crystal & symmetry & system & method & remark & volume per atom [Å³ per atom] & experiment \\
\hline
monoclinic K2S2O5 & P21/m & -0.75% isotropic strain within the (001) plane & PET-MAD-S 1.6+D3(BJ) (machine-learned potential) & - & 16.8 & unstrained K2S2O5 (P21/m): volume = 17.50 Å³/atom (diffraction) \\
rhombohedral calcium manganese fluoride CaMnF6 & R-3 & +0.5% isotropic strain within the (0001) plane & r2SCAN meta-GGA & doubtful: it relaxed to a cell whose proportions differ from the given one's by over 8% & 13.9 & - \\
orthorhombic Nb-Ga compound NbGa & Cmcm & - & r2SCAN meta-GGA & - & 16.5 & - \\
LiBaP & P63/mmc & - & MACE-MPA-0 (machine-learned potential) & - & 25.5 & - \\
orthorhombic lithium rhodium fluoride LiRhF4 & Cmmm & - & rVV10 & - & 11.4 & - \\
CrB-type VB & Cmcm & -2.4% strain applied along the [010] axis & LAK & - & 9.0 & unstrained VB (Cmcm): volume = 9.16 Å³/atom (295 K, diffraction) \\
tetragonal yttrium cobalt carbide YCoC & P42/mmc & - & MACE-MPA-0 (machine-learned potential) & - & 15.2 & - \\
orthorhombic SiS2 & Ibam & - & rev-vdW-DF2 & doubtful: it relaxed to a cell whose proportions differ from the given one's by over 8% & 24.1 & volume = 24.96 Å³/atom (diffraction) \\
trigonal In4N2PSb & P3m1 & - & DFT (PBEsol) & - & 21.7 & - \\
InHgF3 & Pm-3m & - & DFT-LDA & - & 17.5 & - \\
rhombohedral Ca2TlIO6 & R3 & - & GAM & - & 16.2 & - \\
triclinic In4AlGaAs4Sb2 & P1 & - & r2SCAN meta-GGA & - & 28.5 & - \\